DFT (PBE) predicts that Cd3HgS2Se2 [Pmm2] has a heat of formation of -0.50 eV atom⁻¹.

DFT (PBE) gives WC-type NbN [P-6m2] (-2.4% biaxial strain in the (10-10) plane, other dimensions held) an average nearest-neighbor distance of 2.192 Å, a shortest Nb–neighbor distance in the first coordination shell of 2.192 Å and a distance from niobium to the furthest atom in its first coordination sphere of 2.207 Å.

HSEsol gives K₂TiF₆ [P-3m1] a theoretical energy band gap of 7.11 eV.

DFT (PBEsol) gives Ga₃Al₂P₅ [R3m] (using the Ga₃Al₂As₅ cell parameters) a directional harmonic mean hole mass ⟨1/mh*⟩⁻¹ of 0.202 mₑ.

MACE-MPA-0 (machine-learned potential) gives InAlO₃ [P6₃/mmc] (+2% (0001) biaxial strain) an average volume per atom of 11.5 Å^3/atom.

CHGNet 0.3.0 (machine-learned potential) predicts that Cs₂RuCl₆ [Fm-3m] (uniaxially strained by -0.75% along [001]) has a strain energy per atom of 0.043 meV atom⁻¹ and a σ (uniaxial, tension positive) of -0.049 GPa.

DFT (LDA) gives Zr2TiS6 [P-3m1] a density of states N(E) averaged over approximately EF ± 0.2 eV of 0.357 states/eV per atom.

DFT (PBE) predicts that simple cubic Ge has a density of states N(E) averaged over approximately EF ± 0.4 eV of 0.480 states/eV per atom and a maximum zone-centre phonon frequency ω_max of the modelled cell of 135.8 cm⁻¹.

MACE-MPA-0 (machine-learned potential) gives YInN₂ [P4/mmm] an average volume per atom of 14.0 Å^3/atom.

PET-OMat-S (machine-learned potential) gives CrIr₃ [Pm-3m] (remark: without LO-TO splitting) a highest optical phonon frequency at Γ of 177 cm⁻¹.

SevenNet-0 (machine-learned potential) gives CoRuGeSi [Pmn21] a lowest zone-center optical phonon frequency (negative if imaginary) of 78.15 cm⁻¹.

DFT (PBE) predicts that NbP [I41md] (-1% biaxial strain in the (001) plane) (remark: without LO-TO splitting) has a highest optical phonon frequency at Γ of 384 cm⁻¹. As measured, unstrained NbP (I41md) has a highest zone-centre phonon of 391 cm⁻¹ (single crystal, Raman at room temperature).

GFN1-xTB (tight binding) gives GeSi₃ [P-4m2] (-1.5% (001) biaxial strain) (remark: without LO-TO splitting) a highest optical phonon frequency at Γ of 447 cm⁻¹. In experiments on Si0.75Ge0.25 (diamond-type random alloy, Fd-3m), the highest zone-centre phonon is 502 cm⁻¹ (film, 300 K, Raman scattering).

DFT (PBEsol) predicts that a sheet of Hf₃S₅Se has a CBM depth below vacuum of 5.15 eV.

DFT (PBEsol) gives CuCrS2 [R-3m] (-3% uniaxial strain along [0001]) a directional harmonic mean hole mass ⟨1/mh*⟩⁻¹ of 0.518 mₑ, a largest on-site spin moment of 2.827 μ_B, a strain energy per atom of 11.60 meV atom⁻¹ and a σ (uniaxial, tension positive) of -6.887 GPa. When unstrained CuCrS2 (R3m) is measured, the ordered moment is 2.37 μB (for Cr, by neutron diffraction).

optB88-vdW gives MgTi₄O₈ [R-3m] a density of states N(E) averaged over approximately EF ± 0.4 eV of 0.344 states/eV per atom.

HSE06+D3(BJ) gives InAl₂As₂Bi [P3m1] a theoretical energy band gap of 0.00 eV.

DFT (PBEsol) gives HfCoNiSi₂ [I-4m2] (+2.4% (110) biaxial strain) a magnetic moment per atom of 0.07 μB/atom.

DFT (r2SCAN) gives NiAgIr2 [P4mm] an average volume per atom of 14.1 Å^3/atom.

DFT (PBE) gives In₄Ga₃Sb₆As [R3m] a heat of formation of -0.15 eV atom⁻¹.

DFT (PBEsol) gives SnSi₇C₄Ge₄ [P3m1] (+0.8% (0001) biaxial strain) a cell parameter a of 3.558 Å, a c lattice constant of 23.62 Å, a density of 4.194 g/cc, an average nearest-neighbor distance of 2.071 Å, a shortest Ge–neighbor distance in the first coordination shell of 2.281 Å and a distance from germanium to the furthest atom in its first coordination sphere of 2.386 Å.

DFT (PBEsol) predicts that BaCaSn₂O₆ [P4/mmm] has a heat of formation of -2.25 eV atom⁻¹.

rVV10 gives TiPdTe₄ [P2/m] (using the TiFeTe₄ cell parameters) an average nearest-neighbor distance of 2.754 Å and an average of the 6 shortest interatomic distances from the Pd site of 2.758 Å.

PBE0@PBE predicts that a sheet of Sb₂SeTe₂ (-0.75% uniaxial strain along the shortest lattice vector) (remark: doubtful) has a CBM depth below vacuum of 3.77 eV.